orthorhombic silver indium selenide(010) surface (space group Pna2_1, orthorhombic), 17.1 Å thick film by optB86b-vdW → calculated smallest direct gap 0.630 eV; vs lab value: bulk AgInSe2 (I-42d): band gap 1.19 eV (optical transmission edge)
In2Al3GaP6 (space group Cm) by DFT (PBEsol) → hole mass (harmonic mean over directions) 0.297 m_e, energy of mixing from InGa2P3 and InAl2P3 in the C2/m structure -3.319 meV/atom
hexagonal Co4 Ni3 (space group P6_3/m, hexagonal), point defect v_Co (q = 0) (next to 9 Co and 3 Ni), 28 atoms per supercell by DFT (r2SCAN) → density of states within about 0.4 eV of the Fermi level 0.897 states/eV per atom, spin polarisation near the Fermi level -69.00 %, net spin moment of the cell 36.54 μB, largest spin moment on one atom 1.997 μB
trigonal Cu1 Ga4 (space group P3_121, trigonal) by PET-OMat-S (machine-learned potential) → elastic constant C44 12.72 GPa, highest zone-centre vibration of the computed cell 199.0 cm⁻¹, Poisson's ratio (Hill average) 0.389, longitudinal speed of sound in a polycrystal 3.410 km/s, transverse speed of sound in a polycrystal 1.454 km/s, elastic Debye temperature 188.3 K
orthorhombic Al2 Mn1 O8 W1 (space group Cmmm, orthorhombic), point defect Cd_Al, sublattice concentration 1/4 by DFT (r2SCAN) → net spin moment of the cell 5.001 μB, largest spin moment on one atom 2.571 μB
MgCd2Hg2Te5 (space group Cm) by DFT (r2SCAN) → lattice constant a 8.025 Å, lattice constant b 4.634 Å, lattice constant c 19.03 Å
2H-TaSe2 (space group P63/mmc), O substituting for Se, 1 in 16 by BEEF-vdW → substitution energy -2.1 eV
tetragonal Mo1 Zr5(101) surface (space group P4/mmm, tetragonal), 9.5 Å thick film by DFT (LDA) (remark: doubtful: it includes the strain energy of another functional's geometry) → surface energy 2.1 J/m2
triclinic ordered LiGaSTe0.25Se0.75 (space group P1, triclinic) by PET-OMat-S (machine-learned potential) → volume 23 Å³/atom
triclinic ordered CuAlTe0.25Se0.75S (space group P1, triclinic) by r²SCAN-L (remark: doubtful: it includes the strain energy of another functional's geometry) → energy of mixing from CuAlSeS and CuAlTeS in the P-4 structure 4.175 meV/atom
monoclinic Hf2 S4 Se2 Ta1 (space group C2/m, monoclinic), nanosheet, 3-layer slab by SCAN+rVV10 → density of states within about 0.2 eV of the Fermi level 0.330 states/eV per atom
monoclinic Hg1 S1 Sn1(010) surface (space group P2_1/m, monoclinic), 11.9 Å thick film by hybrid DFT (HSE06) → electron affinity 4.0 eV
InGa3Se3S, Fe substituting for Ga (next to 1 In, 1 S and 2 Se) in a sheet, 1 in 12 by MACE-MPA-0 (machine-learned potential) → substitution energy 1.6 eV
orthorhombic Ga3 Ge1 Sc4 (space group Pmm2, orthorhombic), point defect v_Sc (q = 0) (next to 6 Ga and 1 Ge), 32 atoms per supercell by DFT (r2SCAN) → density of states within about 0.4 eV of the Fermi level 0.668 states/eV per atom
monoclinic Sb2 Te5 (space group C2/m, monoclinic), nanosheet, thickness 1 layer by r²SCAN+D3(BJ) → formation energy 0.1 eV/atom
tetragonal Mg1 Ti1 Zn6 (space group P4/mmm, tetragonal), point defect v_Mg (q = 0), vs. pure elements, 32 atoms/cell by PET-MAD-S 1.6 (machine-learned potential) → formation energy 0.9 eV
ScPdGe (space group P31m), Pb substituting for Ge (next to 6 Pd and 3 Sc), 1 in 9 by DFT (r2SCAN) → lattice constant a 6.772 Å, lattice constant c 3.987 Å, mean distance from the doped site to its 9 nearest neighbours 2.835 Å, change in volume per atom 2.685 %
tetragonal La4 Sb1 Si2 (space group I-42d, tetragonal), point defect Ni_Si, sublattice concentration 1/8 by hybrid DFT (HSE06) → density of states within about 0.4 eV of the Fermi level 0.554 states/eV per atom
Ga4Al2AsSb5 (space group P3m1), Bi substituting for Sb (site 3 of 5), 1 in 20 by DFT (r2SCAN) → calculated gap between filled and empty levels 0.000 eV
tetragonal Ge1 Hf1 Se1(100) surface (space group P4/nmm, tetragonal), 11.1 Å thick film by MACE-MPA-0 (machine-learned potential) → surface energy 1.2 J/m2
trigonal Bi4 In1 Se7 (space group P-3m1, trigonal) by optPBE-vdW (remark: doubtful: the average over energy may be far from the value at the Fermi level itself, and can even change the other way) → density of states within about 0.4 eV of the Fermi level 0.237 states/eV per atom
tetragonal Ag1 C1 La2 Ru1 (space group P4/mmm, tetragonal), point defect Mg_Ag, sublattice concentration 1/6 by PET-MAD-S 1.6 (machine-learned potential) → substitution energy 0.4 eV
hexagonal Al3 Sc2 Zn1 (space group P6_3/mmc, hexagonal) by MACE-MPA-0 (machine-learned potential) → volume 18 Å³/atom
monoclinic S5 Se3 Ta1 W3 (space group Pm, monoclinic) by SOGGA → density of states within about 0.4 eV of the Fermi level 0.237 states/eV per atom
Sc2GeTe (space group R-3m), Sb substituting for Te, 1 in 7 by DFT (PBEsol) → density of states within about 0.4 eV of the Fermi level 0.307 states/eV per atom
cubic Hf2 Mn1 Rh1(110) surface (space group Fm-3m, cubic), 11.2 Å thick film by hybrid DFT (HSE06) (remark: doubtful: it includes the strain energy of another functional's geometry) → surface energy 1.6 J/m2
zinc-blende aluminum phosphide, point defect Ni_Al, sublattice concentration 1/27 by DFT (PBEsol) (remark: doubtful: the moment doesn't fit the electron count, so bands are partly filled on this k-mesh) → calculated widest gap near the Fermi level 0.711 eV, calculated gap between filled and empty levels 0.000 eV; vs lab value: undoped AlP (F-43m): band gap 2.45 eV (300 K, indirect)
trigonal Hf2 S10 Ti1 V2 (space group P-3m1, trigonal) by rVV10 → density of states within about 0.4 eV of the Fermi level 0.402 states/eV per atom, spin polarisation near the Fermi level 66.94 %, largest spin moment on one atom 1.107 μB
MgIn2 (space group Cm), (010) surface, 6.7 Å film by WC (remark: doubtful: it includes the strain energy of another functional's geometry) → surface energy 0.6 J/m2
orthorhombic Ge1 Si2 (space group Pmna, orthorhombic) by hybrid DFT (HSE06) → calculated smallest direct gap 1.079 eV
W5Ta4 (space group I4/mmm) by EAM (force field) → shear modulus (Hill average) 108.3 GPa, Young's modulus (Hill average) 284.0 GPa, elastic constant C11 370.8 GPa, elastic constant C12 197.4 GPa, elastic constant C13 189.4 GPa, elastic constant C33 369.1 GPa
orthorhombic Fe1 Ni8 Pd6 Pt1 (space group Cmmm, orthorhombic) by DFT (r2SCAN) → mean distance from Fe to its 12 nearest neighbours 2.593 Å